Calculated properties

## wurtzite Si₀.₅Ge₀.₅ (No. 186)
r2SCAN results
bulk modulus B_0: 86 GPa

## MoSSe (No. 186)
LDA results
theoretical bandgap energy: 0.64 eV
experiment: MoSSe (Janus 1H monolayer, P3m1): optical gap = 1.75 eV (monolayer, 77 K, photoluminescence)

## In₃Ga₂Sb₄As (No. 160)
MACE-MPA-0 (machine-learned potential) results
elastic stiffness constant C44: 16.83 GPa
Hill-averaged Poisson ratio: 0.303
empirically estimated Vickers hardness: 3.000 GPa
longitudinal sound velocity v_l (polycrystalline): 3.623 km s⁻¹
polycrystalline shear wave velocity: 1.924 km s⁻¹
Debye characteristic temperature from elastic data: 200.9 K

## zinc-blende HgSe (F-43m), +3% biaxial strain in the (001) plane
r2SCAN results
ΔE vs. the undeformed cell: 5.359 meV per atom
average in-plane normal stress (+ tensile, − compressive): 0.981 GPa

## ordered Hf₀.₅Ti₀.₅Si (No. 11), uniaxially strained by +2% along [010]
PET-OMat-S (machine-learned potential) results
average volume per atom: 16.3 Å3/atom

## ZrSi2 (Cmcm)
r2SCAN results
density of states N(E) averaged over approximately E_F ± 0.2 eV: 0.221 states/eV per atom

## MnSiS₃, ultrathin sheet, keeping the ZnSiS₃ lattice
rev-vdW-DF2 results
remark: doubtful
vacuum work function: 5.04 eV

## Y₂ScNbO₇ (No. 8)
HSE06 results
theoretical bandgap energy: 5.75 eV